We ran DFT-PBEsol on 27R-SiC in R3m (+1.6% biaxial strain in the (0001) plane, other dimensions held) and found that its energy relative to the unstrained cell is 9.709 meV/atom and its mean in-plane stress, positive in tension is 9.086 GPa.
When tetragonal InCu2AgSe4 in I-42m (on the lattice of AgCd2InSe4) is calculated with r²SCAN+SOC, the density of states within about 0.2 eV of the Fermi level is 0.903 states/eV per atom.
When tetragonal Al2CS in P-4m2 is calculated with AK13, the mean electron effective mass is 0.31 electron masses.
When WSSe in R3m (at 4 GPa) is calculated with HSE06+D3(BJ), the calculated smallest direct gap is 2.331 eV. As measured, WSSe (alloy, P63/mmc) has an optical gap of 1.77 eV (1 layer, micro-photoluminescence peak).
We ran DFT (r2SCAN) on spinel zinc gallium oxide and found that its mean lattice thermal conductivity at 300 K is 25.48 W/(m K) and its mean lattice thermal conductivity at 300 K with a single isotope of each element is 25.92 W/(m K). In experiments on it, the thermal conductivity is 19.46 W/(m K) (polycrystal, 295 K).
We ran DFT (r2SCAN) on BeHg2MgTe4 in I-4 and found that its formation energy is -0.46 eV per atom.
When SrSn4Se5 in Immm (-2% uniaxial strain along [010]) is calculated with DFT-PBEsol, the energy relative to the unstrained cell is 5.002 meV/atom and the uniaxial stress, positive in tension is -3.059 GPa.
When trigonal MgSrNI in P-3m1 is calculated with MS2 (remark: doubtful: it includes the strain energy of another functional's geometry), the formation energy is -0.87 eV per atom.
When tetragonal Ag2LiSO4F in P-42m is calculated with MS-B86bl, the calculated band gap is 1.33 eV.
When cubic IrTiP in F-43m is calculated with DFT-PBEsol, the lowest optical phonon at the zone centre (negative if imaginary) is 261.7 cm⁻¹, the mean electronic relative permittivity is 17.42, the mean lattice thermal conductivity at 300 K is 25.59 W/(m K), the mean lattice thermal conductivity at 300 K with a single isotope of each element is 26.29 W/(m K), the long-wavelength refractive index (mean over directions) is 4.173 and the birefringence (extraordinary less ordinary index) is 0.000.
When tetragonal ScAu4 in I4/m is calculated with DFT-PBEsol, the resistivity times mean free path, ρλ (along c) is 16.24 10⁻¹⁶ Ω m².
We ran HSE12 on rhombohedral Al3In4Sb6As in R3m and found that its calculated smallest direct gap is 0.397 eV and its hole mass (harmonic mean over directions) is 0.154 m_e.
We ran DFT (r2SCAN) on Cu2InGaS4 in I-4 and found that its calculated band gap is 0.79 eV.
We ran DFT (r2SCAN) on Ca6SnO8 in Fm-3m (at 1.5 GPa) and found that its volume is 14.3 Å³ per atom.
We ran DFT-PBEsol on HgTe in F-43m and found that its highest zone-centre vibration of the computed cell is 108.8 cm⁻¹.
We ran DFT (r2SCAN) on Sc3WZn2 in P4/mmm and found that its density of states within about 0.4 eV of the Fermi level is 1.031 states/eV per atom and its highest zone-centre vibration of the computed cell is 259.6 cm⁻¹.
When orthorhombic Rh2Ta in Cmcm is calculated with DFT (r2SCAN), the lowest optical phonon at the zone centre (negative if imaginary) is 90.43 cm⁻¹.
When tetragonal Cu3MoTi4 in P4/mmm is calculated with hybrid DFT (HSE06) (remark: doubtful: it includes the strain energy of another functional's geometry), the formation energy is -0.06 eV per atom.
When tetragonal Al2GaAs2Sb in I-4m2 (+1.5% uniaxial strain along [100]) is calculated with DFT-PBEsol, the volume is 25.1 Å³ per atom.
When tetragonal Bi2AsN in P4/mmm is calculated with optB88-vdW, the density of states within about 0.2 eV of the Fermi level is 0.213 states/eV per atom.
We ran DFT (r2SCAN) on cubic ThSrF6 in Fm-3m and found that its lowest optical phonon at the zone centre (negative if imaginary) is 25.75 cm⁻¹, its mean electronic relative permittivity is 1.796, its long-wavelength refractive index (mean over directions) is 1.340 and its birefringence (extraordinary less ordinary index) is 0.000.
We ran OFR2 on orthorhombic AgLaBaS3 in Cmcm (remark: doubtful: it includes the strain energy of another functional's geometry) and found that its formation energy is -1.85 eV per atom.
We ran r²SCAN+D3(BJ) on Cs2TiCl6 in Fm-3m and found that its highest zone-centre vibration of the computed cell is 326.0 cm⁻¹.
We ran DFT-PBEsol on tetragonal AgBaGe in P4/nmm and found that its volume is 26.5 Å³ per atom.
We ran evGW@r²SCAN on Ba2InO3F in P4/nmm (+1% biaxial strain in the (001) plane) and found that its calculated smallest direct gap is 5.011 eV.
We ran DFT-PBEsol on trigonal BiSrCsBr6 in P312 and found that its elastic constant C33 is 7.58 GPa, its elastic constant C44 is 4.42 GPa, its Poisson's ratio (Hill average) is 0.347, its longitudinal speed of sound in a polycrystal is 1.864 km/s, its transverse speed of sound in a polycrystal is 0.901 km/s and its elastic Debye temperature is 85.60 K.
We ran DFT (r2SCAN) on orthorhombic Li3Ba in Pmmm and found that its Poisson's ratio (Hill average) is 0.216, its longitudinal speed of sound in a polycrystal is 3.103 km/s, its transverse speed of sound in a polycrystal is 1.867 km/s and its elastic Debye temperature is 193.4 K.
When tetragonal ordered Nb0.25Ta0.75 in P42/mmc (on the lattice of NbW3) is calculated with DFT (r2SCAN), the mean distance to the nearest neighbour is 2.617 Å and the mean distance from the Ta site to its first shell of neighbours is 2.929 Å.
When alpha-cristobalite germanium(IV) oxide in P41212 is calculated with DFT-PBEsol, the static dielectric constant is 5.7. In experiments on GeO2 (P42/mnm), the static permittivity is 14.5 (single crystal, in the basal plane, infrared reflectance).
When rhombohedral SnIn2ZnO6 in R3 (+2.4% uniaxial strain along [0001]) is calculated with DFT (r2SCAN), the lattice constant a is 5.369 Å, the lattice constant c is 14.67 Å, the density is 6.933 g/cm³, the mean distance to the nearest neighbour is 2.054 Å, the shortest distance from Zn to its first shell of neighbours is 2.030 Å and the longest distance from Zn to its first shell of neighbours is 2.030 Å.
When cubic Al2IrPt in Fm-3m is calculated with DFT-PBEsol, the lowest optical phonon at the zone centre (negative if imaginary) is 105.9 cm⁻¹.
We ran r²SCAN+SOC on cubic InCdLaSr in F-43m and found that its density of states within about 0.2 eV of the Fermi level is 0.549 states/eV per atom and its mean Fermi velocity is 3.958 10⁵ m/s.